First-principles data

compound & symmetry & measured & method & formation energy [eV/atom] \\
\hline
Rb3NaNi2Cl9 & P-3m1 & - & r2SCAN+U+rVV10 & -1.57 \\
CaAgBiTe3 & P21/m & - & r2SCAN+rVV10 & -0.71 \\
monoclinic MnB$_2$I$_8$ & C2/m & - & r2SCAN+U+rVV10 & -0.23 \\
hexagonal DyAuIn & P$\bar{6}$2m & - & DFT-r2SCAN & -0.88 \\
trigonal calcium bromide chloride (CaBrCl) & P3m1 & - & r2SCAN+rVV10 & -2.53 \\
rhombohedral Mn$_{23}$B$_3$C$_3$ & R3m & - & DFT-r2SCAN & -0.07 \\
monoclinic ErScO$_2$Te & P2$_1$/m & - & DFT-r2SCAN & -3.19 \\
monoclinic ordered CrBr$_{0.5}$Cl$_{1.5}$ & Pm & - & r2SCAN+U+rVV10 & -1.25 \\
orthorhombic SrPtSi$_2$ & Cmcm & - & DFT-r2SCAN & -0.83 \\
LaYMn2Si4 & Pm & - & DFT-r2SCAN & -0.63 \\
monoclinic RePO$_5$ & C2/c & - & DFT-r2SCAN & -2.01 \\
monoclinic K$_2$MnSe$_3$ & C2/c & - & r2SCAN+rVV10 & -1.03 \\
tetragonal LaRuRhAs$_2$ & I$\bar{4}$m2 & - & DFT-r2SCAN & -0.94 \\
YCd3P3 & P63/mmc & - & DFT-r2SCAN & -0.62 \\
orthorhombic zirconium trisulfide (ZrS$_3$) & Cmcm & ZrS3 (P21/m): formation enthalpy -619.8 kJ/mol (powder, assessed value from Chemical Thermodynamics of Zirconium) & r2SCAN+rVV10 & -1.43 \\
orthorhombic Rh$_2$Sn & Pnma & - & DFT-r2SCAN & -0.37 \\
Eu4Ir8As7 & P21/m & - & DFT-r2SCAN & -0.78 \\
Sc4BiSb2 & I-42d & - & DFT-r2SCAN & -0.93 \\
monoclinic Rb$_2$KPbCl$_6$ & P2$_1$/c & - & r2SCAN+rVV10 & -1.83 \\
cubic Sc$_4$Ru$_7$Si$_6$ & Im$\bar{3}$m & - & DFT-r2SCAN & -0.78 \\
Rb2AuAsS4 & P21/m & - & r2SCAN+rVV10 & -0.77 \\
tetragonal Y$_3$AuAl$_2$ & P4/mmm & - & DFT-r2SCAN & -0.58 \\
rhombohedral Li$_4$CaAs$_2$ & R$\bar{3}$m & - & DFT-r2SCAN & -0.99 \\
orthorhombic RbBaMnO$_4$ & Pnma & - & r2SCAN+U & -2.24 \\
orthorhombic ZrMoSi & Pnma & - & DFT-r2SCAN & -0.76 \\
Al1 Gd3 S7 Zn1 & P6_3, no. 173 & - & DFT-r2SCAN & -1.88 \\
rhombohedral Rb$_3$Ac$_3$NpS$_8$ & R$\bar{3}$m & - & r2SCAN+rVV10 & -2.10 \\
Ba5Mg2Zn & Pbam & - & DFT-r2SCAN & -0.05 \\
triclinic lithium gadolinium tungstate (LiGdW$_2$O$_8$) & P$\bar{1}$ & - & DFT-r2SCAN & -2.72 \\
orthorhombic La$_2$Pd$_3$Zn & Fmmm & - & DFT-r2SCAN & -0.77 \\
hexagonal MnFe$_3$ & P$\bar{6}$m2 & - & DFT-r2SCAN & 0.19 \\
monoclinic SiTeSe & C2/m & - & r2SCAN+rVV10 & -0.18 \\